Q: What does PBE+D3(BJ) give for AlB6N6As (Fmm2)?
A: The N(E) within ~0.4 eV of EF is 0.085 states/eV per atom.

Task: estimate the PBE result for SnGeSi (Cm).
Answer: a-axis lattice constant 15.67 Å, unit-cell parameter b 4.166 Å, lattice parameter c 10.08 Å, calculated density 4.605 g/cm3, mean nearest-neighbour distance 2.516 Å and lattice parameter β (conventional cell) 105.8 degrees

Q: What does GW (G₀W₀@PBEsol) give for the gallium aluminum nitride Ga2AlN3 (P63mc)?
A: The calculated lowest direct bandgap is 3.884 eV.
Experiment gives Ga2AlN3 (alloy, P63mc) a band gap of 4.09 eV (film, photoluminescence peak).

Task: estimate the LDA result for the lead tin oxide PbSn3O4 (Cm).
Answer: harmonic average of the effective mass of holes over crystal directions 0.887 m₀

Q: What does MACE-MPA-0 (machine-learned potential) give for the niobium zirconium titanium oxide NbZrTi2O8 (P-4m2)?
A: The minimum optical phonon frequency ω_min at the Γ point (imaginary modes negative) is -119.8 1/cm.

Task: estimate the PBE+D3(BJ) result for the tin zinc oxide SnZnO2 (P4mm) (P = 0.5 GPa).
Answer: a-axis lattice constant 3.866 Å, lattice parameter c 4.366 Å, calculated density 5.498 g/cm3, mean nearest-neighbour distance 2.068 Å, minimum distance from Sn to its nearest neighbors 2.224 Å and longest Sn bond length in the first coordination shell 2.224 Å

Task: estimate the PBE result for TaCdSe2 (P-6m2).
Answer: N(E) within ~0.2 eV of EF 0.607 states/eV per atom, mean magnitude of the group velocity on the Fermi surface 4.101 10⁵ m/s, GH 18.70 GPa, E_VRH 48.16 GPa, elastic stiffness c11 107.0 GPa and elastic stiffness c12 24.41 GPa

Task: estimate the SevenNet-0 (machine-learned potential) result for Ti4CN3 (R-3m).
Answer: volume 9.7 Å3/atom

Q: What does HSE06@PBE give for the lead tin oxide PbSnO2 (R3m) ((0001) biaxial strain, ε = +1.5%)?
A: The calculated Eg is 1.70 eV.

Q: What does PBE give for a freestanding sheet of MoSTe (-1% uniaxial strain along the shortest lattice vector)?
A: The mean nearest-neighbour distance is 2.530 Å, the z_max − z_min of the atomic positions is 3.393 Å, the minimum distance from Mo to its nearest neighbors is 2.432 Å, the longest Mo bond length in the first coordination shell is 2.734 Å and the lateral strain ε_lat (in-plane) is 0.216 %.

Q: What does GW (G₀W₀@PBE) give for STO (SrTiO3) (R3m)?
A: The calculated Eg is 3.67 eV.
Measurements on SrTiO3 (cubic perovskite) find a band gap of 3.25 eV (indirect).

Task: estimate the WC result for cuprite (copper(I) oxide) ((001) biaxial strain, ε = -1.2%).
Answer: calculated Eg 0.49 eV
Experimentally, unstrained Cu2O (Pn-3m) has a band gap of 2.1 eV (direct).